Task: estimate the SevenNet-l3i5 (machine-learned potential) result for HfIn2MgO6 (R3, rhombohedral) (-3% [11-20] uniaxial strain) (remark: without LO-TO splitting).
Answer: highest phonon wavenumber at q = 0 (without LO–TO splitting) 646 cm^-1

Q: What does optB86b-vdW give for AuGeLi2 (F-43m, cubic)?
A: The volume is 14.9 A^3/atom.
In the lab, it shows a volume of 14.68 Å³/atom (diffraction).

Task: estimate the r2SCAN result for Ag2AlCa2 (Immm, orthorhombic).
Answer: crystallographic density Dx 4.478 g/cm^3, mean nearest-neighbour (NN) spacing 2.879 Å, cell length a 4.483 Å, b 5.828 Å, cell length c 9.166 Å and avg. NN distance at the Ca site (15 neighbors) 3.464 Å

Task: estimate the r2SCAN result for AsCaClSr (R3m, rhombohedral) (remark: without LO-TO splitting).
Answer: highest phonon wavenumber at q = 0 (without LO–TO splitting) 210 cm^-1